Computed values

[EAM (force field)] TaMo8 (I4/mmm): volume = 15.8 Å³/atom
[DFT (r2SCAN)] CaPtGe (P213): volume = 22.4 Å³/atom; vs experimental value: CaPtGe (Pnma): volume = 19.59 Å³/atom (diffraction)
[rigid-ion Morse (force field)] GdCuO2 (R-3m) (remark: doubtful: it relaxed to a cell whose proportions differ from the given one's by over 8%): volume = 15.8 Å³/atom
[DFT (PBEsol)] Ti3Mo2C5 (C2/m): volume = 9.9 Å³/atom
[hybrid DFT (HSE06)] SnGeSiO6 (P312): volume = 9.6 Å³/atom
[CHGNet 0.3.0 (machine-learned potential)] TiCrAs (P-62m): volume = 14.4 Å³/atom
[DFT (PBEsol)] Zr3PdPtNiAl3 (P-6): volume = 16.8 Å³/atom
[hybrid DFT (HSE06)] Li2TlAsS4 (I-42m): volume = 22.8 Å³/atom